Computed values

crystal  symmetry  functional  volume [Å³ per atom]  experiment
SrSbO2I  Cmcm  r2SCAN+rVV10  21.8  -
SnF4  I4/mmm  optB86b-vdW  13.4  volume 13.01 Å³/atom (diffraction)
AsP  P63mc  r2SCAN+D4  22.6  -
AuBr  P42/ncm  HSEsol  29.1  volume 28.02 Å³/atom (diffraction)
ZnAlIrO4  Imma  r2SCAN  10.4  -
K10Mg4Ge4S17  P-4b2  HSE06  28.2  -
Ta16CuGa7C4  R3m  r2SCAN  14.8  -
KAg3Sn4Ge3Si3As12  P1  r2SCAN+rVV10  24.1  -
In3O2  P-3m1  r2SCAN  18.3  -
Bi2S3  C2/m  r2SCAN+D4  27.4  Bi2S3 (Pnma): volume 25.36 Å³/atom (diffraction)
Ga19P7Se13  Cm  r2SCAN+rVV10  23.0  -
KCuFe(PO4)2  P21/c  r2SCAN+U  12.5  volume 12.39 Å³/atom (293 K, diffraction)
TiAl5  Cmmm  r2SCAN  15.8  -
Pb4Cu2Se3S2  P-3m1  r2SCAN  24.6  -
TiCoB  Pnma  r2SCAN  10.2  -
TlAuS2  I-42d  optB86b-vdW  25.6  -